We ran r2SCAN on Zn3PtRhNa (#191) and found that its magnetic moment is 0.00 μB per atom.
When GaNiCsF6 (#74) is calculated with r2SCAN+U, the magnetic moment is 0.00 μB per atom.
When 2H-molybdenum(IV) telluride (#194) is calculated with r2SCAN+D4, the magnetic moment is 0.00 μB per atom.
We ran r2SCAN+rVV10 on MnMgTe2 (#44) and found that its magnetic moment is 0.00 μB per atom.
When Fe8V4Y (#139) is calculated with PBE, the magnetic moment is 0.71 μB per atom.
In experiments on UBiTe (P4/nmm), the saturation moment per atom is 0.7333 μB (single crystal, along c, 2 K, VSM magnetisation against field). When UBiTe (#129) is calculated with r2SCAN+rVV10 (remark: the magnetic order is undecided), the magnetic moment is 0.97 μB per atom.
When LuRb3Cl6 (#14) is calculated with r2SCAN+rVV10, the magnetic moment is 0.00 μB per atom.
We ran r2SCAN+U on Ru2K3Cl9 (#146) and found that its magnetic moment is 0.00 μB per atom.
We ran r2SCAN on CdCaP8 (#1) and found that its magnetic moment is 0.00 μB per atom.
We ran r2SCAN on Ti2Al2O7 (#12) and found that its magnetic moment is 0.00 μB per atom.
We ran r2SCAN+U on MnCr2O7 (C2) and found that its magnetic moment is 0.50 μB per atom.
When Nb2CsCl7 (#43) is calculated with r2SCAN+rVV10, the magnetic moment is 0.00 μB per atom.
We ran r2SCAN on Zn2BiNa3O6 (#12) and found that its magnetic moment is 0.00 μB per atom.
We ran PBEsol on half-Heusler NiMgSb and found that its magnetic moment is 0.00 μB per atom.
We ran HSE06 on Al3AgTe5 (#8) and found that its magnetic moment is 0.00 μB per atom.
When vacancy-ordered double perovskite cesium hexachlorotellurate(IV) is calculated with PBE, the magnetic moment is 0.00 μB per atom.